1. YPt2Al (space group R-3m), (11-20) surface, 6.5 Å film: r²SCAN work function 4.07 eV
2. MgYLuNi9 (space group R3m): SevenNet-0 (machine-learned potential) formation energy -0.40 eV per atom
3. Zn2CdSeTe2 (space group I-4m2, No. 119), (100) slab, thickness t = 4.3 Å: HSEsol ionization energy 5.80 eV
4. SnSr2O4 (space group Cmce, No. 64), (110) slab, thickness t = 13.0 Å: HSE computed smallest direct gap 4.061 eV; vs measured: bulk SnSr2O4 (Cmce): optical gap 4.6 eV (roughly, at an unstated temperature, by optical absorption)
5. Zn2MgS3 (space group Cmc21, No. 36), (100) slab, thickness t = 17.4 Å: HSE electron affinity 3.22 eV
6. Sn3Ca12SiO4 (space group P4/mmm, No. 123): r²SCAN formation energy -1.77 eV per atom
7. AlLiSi2O6 (space group C222, No. 21), Ge incorporated on the Al sublattice (GeAl), 1/4 substitution: optB88-vdW net spin moment of the cell 1 μB, largest spin moment on one atom 0.332 μB
8. In6AuCuPt4La6 (space group P-62m, No. 189): WC (remark: doubtful: it includes the strain energy of another functional's geometry) energy of mixing from La3Pt2CuIn3 and La3Pt2AuIn3 in the P-62m structure 0.923 meV/atom
9. FeNb8 (space group Fmmm, No. 69): GGA-PBEsol volume 16.6 Å³ per atom
10. Au3Ni2Ti3 (space group P-62m, No. 189): r²SCAN density of states within about 0.4 eV of the Fermi level 0.790 states/eV per atom
11. NiGeO3 (space group R-3, No. 148), (0001) slab, thickness t = 18.2 Å: GGA-PBEsol surface energy 0.83 J/m²
12. Mo4S5Se2Te, neutral Mo vacancy defect (VMo) (next to 5 S and 1 Te) in a sheet, 36 atoms/cell: HSE (remark: doubtful: the run may have ended in a false, metastable or unconverged electronic or spin state) ionization energy 5.39 eV
13. Rb2ZrCl2I4 (space group C2/m), (001) surface, 19.2 Å film: r²SCAN+rVV10 ionization energy 5.77 eV
14. PtSn2HfSe8, Ga incorporated on the Sn sublattice (GaSn) (site 2 of 2) in a sheet, 1/6 substitution: GGA-PBEsol computed widest gap near the Fermi level 0.659 eV, computed gap between filled and empty levels 0.000 eV
15. V3Si2 (space group P4/mbm, No. 127), (100) slab, thickness t = 6.3 Å: DFT-LDA work function 4.45 eV
16. Zn4As7P (space group P1, No. 1): r²SCAN hole mass (harmonic mean over directions) 0.450 m_e, median energy of the optical transitions 4.104 eV, energy of mixing from ZnP2 and ZnAs2 in the Pna21 structure 8.038 meV/atom
17. Mo2S3Te (space group P2/m, No. 10), two-dimensional structure, 1L: HSE06+D3 cleavage energy 0.35 J/m²
18. Au2Sr3Ge2, (001) surface slab, ca. 14 Å thick, in the ordered crystal's own setting, outermost Sr sites occupied by Ca: r²SCAN work function 3.43 eV
19. In4Rh5Mn (space group P4/mmm, No. 123), (110) slab, thickness t = 4.5 Å: GGA-PBEsol surface energy 1.54 J/m²
20. InAg4Au (space group P3m1, No. 156), (11-20) slab, thickness t = 4.4 Å: GGA-PBEsol surface energy 0.99 J/m²
21. Hf2S (space group P63/mmc, No. 194), Mn incorporated on the Hf sublattice (MnHf), 1/16 substitution: r²SCAN density of states within about 0.4 eV of the Fermi level 0.327 states/eV per atom, spin polarisation near the Fermi level 2.90 %, net spin moment of the cell 4.481 μB, largest spin moment on one atom 4.152 μB
22. Sb2Se5 (space group C2/m): HSE06+D3(BJ) volume 28.5 Å³ per atom
23. PdRh2Ti3 (space group P4/mmm, No. 123), (110) slab, thickness t = 4.1 Å: HSE work function 4.10 eV
24. GaAlCu2SeTe3 (space group Cm, No. 8): r²SCAN energy of mixing from Cu2Ga2SeTe3 and Cu2Al2SeTe3 in the Cm structure -1.577 meV/atom
25. Cs2CaClI3 (space group Immm), (010) surface, 9.1 Å film: HSE computed band gap 4.46 eV
26. Zr2Fe2CSi2 (space group C2/m, No. 12), (100) slab, thickness t = 7.9 Å: GGA-PBEsol density of states within about 0.2 eV of the Fermi level 0.649 states/eV per atom, spin polarisation near the Fermi level -2.79 %, largest spin moment on one atom 1.615 μB
27. InNbTi2 (space group P4/mmm, No. 123), neutral antisite In on the Nb sublattice (InNb), 32 atoms/cell: HSE03 density of states within about 0.4 eV of the Fermi level 0.773 states/eV per atom
28. Zn7S4Se3 (space group R3), neutral Se-on-S antisite (site 1 of 2), 28-atom cell, from the pure elements: r²SCAN+D4 formation energy 0.43 eV
29. Sn5Te6 (space group C2/m, No. 12), In incorporated on the Sn sublattice (InSn) (site 1 of 3), 1/15 substitution: HSE (remark: doubtful: it includes the strain energy of another functional's geometry) substitution energy -0.39 eV
30. ZrHfCl4Br4 (space group P2, No. 3): rev-vdW-DF2 computed band gap 2.92 eV
31. SnAg2 (space group C2/m, No. 12): r²SCAN lattice constant a 9.770 Å, lattice constant b 4.247 Å, lattice constant c 6.004 Å
32. Ni2PdPt2Fe2 (space group C2/m, No. 12), (100) slab, thickness t = 8.1 Å: rMS-RPBEl work function 4.35 eV